{"compound": "α-SnSe", "space_group": "Pnma", "system": "sheet, 1 layer", "method": "LDA", "remark": "doubtful: it includes the strain energy of another functional's geometry", "formation enthalpy [eV per atom]": -0.28}
{"compound": "transjordanite (dinickel phosphide)", "method": "PW91", "formation enthalpy [eV per atom]": -0.49, "experimental value": "formation enthalpy = -44 kcal/mol, or -0.636 eV/atom (298 K)"}
{"compound": "PtCu₄ intermetallic", "space_group": "No. 166", "method": "PBEsol", "formation enthalpy [eV per atom]": -0.04}
{"compound": "BiSbS2I2", "space_group": "Pmc21", "method": "LDA", "remark": "doubtful: it includes the strain energy of another functional's geometry", "formation enthalpy [eV per atom]": -0.60}
{"compound": "Co5NiCu2", "space_group": "P2/m", "method": "PBE", "remark": "doubtful: it includes the strain energy of another functional's geometry", "formation enthalpy [eV per atom]": 0.09}
{"compound": "indium gallium phosphide In₃GaP₄", "space_group": "No. 160", "method": "PBE+D3", "remark": "doubtful: it includes the strain energy of another functional's geometry", "formation enthalpy [eV per atom]": -0.26}
{"compound": "aluminum indium gallium oxide Al₂InGaO₆", "space_group": "No. 146", "method": "LDA", "formation enthalpy [eV per atom]": -2.70}
{"compound": "HgMg3Zn2S4Se2", "space_group": "Cm", "method": "PW91", "remark": "doubtful: it includes the strain energy of another functional's geometry", "formation enthalpy [eV per atom]": -0.98}
{"compound": "WMo₃Se₂Te₆", "space_group": "No. 6", "method": "SCAN", "remark": "doubtful: it includes the strain energy of another functional's geometry", "formation enthalpy [eV per atom]": -0.31}
{"compound": "VNbCN", "space_group": "No. 156", "method": "PBE", "formation enthalpy [eV per atom]": -0.74}
{"compound": "GaAl₄P₃Sb₂", "space_group": "No. 160", "method": "PBE", "remark": "doubtful: it includes the strain energy of another functional's geometry", "formation enthalpy [eV per atom]": -0.36}
{"compound": "TaCu intermetallic", "space_group": "No. 166", "method": "PBE", "formation enthalpy [eV per atom]": 0.26}
{"compound": "lead zirconate titanate 50/50 (Pb₂ZrTiO₆)", "space_group": "No. 44", "method": "PBEsol", "formation enthalpy [eV per atom]": -2.50}
{"compound": "Zn8Se2Te3S3", "space_group": "Pm", "method": "PBE", "formation enthalpy [eV per atom]": -0.62}
{"compound": "CaTi2O5", "space_group": "Pmmn", "method": "MACE-MPA-0 (machine-learned potential)", "formation enthalpy [eV per atom]": -3.28}
{"compound": "α-CsReO4", "space_group": "I41/amd", "method": "SevenNet-0 (machine-learned potential)", "formation enthalpy [eV per atom]": -1.94, "experimental value": "CsReO4 (Pnma): formation enthalpy = -1076 kJ/mol (298 K)"}
{"compound": "CoNiGeSi", "space_group": "No. 31", "method": "PBE", "formation enthalpy [eV per atom]": -0.37}
{"compound": "In₄Al₃GaS₂Se₆", "space_group": "No. 156", "method": "PET-OMat-S+D3(BJ) (machine-learned potential)", "formation enthalpy [eV per atom]": -0.58}
{"compound": "Al₆As₃Sb₂P", "space_group": "No. 8", "method": "r²SCAN", "remark": "doubtful: it includes the strain energy of another functional's geometry", "formation enthalpy [eV per atom]": -0.50}
{"compound": "alpha-stannous oxide", "space_group": "No. 129", "method": "MACE-MPA-0 (machine-learned potential)", "remark": "doubtful: it includes the strain energy of another functional's geometry", "formation enthalpy [eV per atom]": -1.41, "experimental value": "formation enthalpy = -285.8 kJ/mol (298 K, Barin thermochemical tables)"}
{"compound": "Ga₈P₇Sb", "space_group": "No. 8", "method": "PBE", "formation enthalpy [eV per atom]": -0.34}
{"compound": "SnHf₂SiO₈", "space_group": "No. 44", "method": "PBE", "formation enthalpy [eV per atom]": -2.65}
{"compound": "AgCuAu₂Sn₂ intermetallic", "space_group": "No. 71", "method": "PW91", "remark": "doubtful: it includes the strain energy of another functional's geometry", "formation enthalpy [eV per atom]": -0.03}
{"compound": "zinc-blende gallium(III) nitride", "method": "LDA", "remark": "doubtful: it includes the strain energy of another functional's geometry", "formation enthalpy [eV per atom]": -0.80, "experimental value": "GaN (P63mc): formation enthalpy = -37.7 kcal/mol (N2 equilibrium pressure)"}
{"compound": "yttrium lutetium aluminum oxide Y₃LuAl₂O₉", "space_group": "No. 157", "method": "PBE", "formation enthalpy [eV per atom]": -3.22}
{"compound": "ScCuTe2", "space_group": "P3m1", "method": "RPBE", "remark": "doubtful: it includes the strain energy of another functional's geometry", "formation enthalpy [eV per atom]": -0.69}
{"compound": "zirconium titanium silicide ZrTiSi₄", "space_group": "No. 38", "method": "PET-OMat-S (machine-learned potential)", "formation enthalpy [eV per atom]": -0.59}
{"compound": "ScIn3O6", "space_group": "R3", "method": "LDA", "formation enthalpy [eV per atom]": -2.41}
{"compound": "RhCo2", "space_group": "P-3m1", "method": "PBE", "formation enthalpy [eV per atom]": 0.07}
{"compound": "In₄PAs₃", "space_group": "No. 25", "method": "PBE", "formation enthalpy [eV per atom]": -0.24}
{"compound": "palladium platinum germanide Pd₂Pt₄Ge₃", "space_group": "No. 38", "method": "PET-OMAD-S (machine-learned potential)", "formation enthalpy [eV per atom]": -0.44}
{"compound": "Cs3KCl4", "space_group": "Pm-3m", "method": "rSCAN", "remark": "doubtful: it includes the strain energy of another functional's geometry", "formation enthalpy [eV per atom]": -2.17}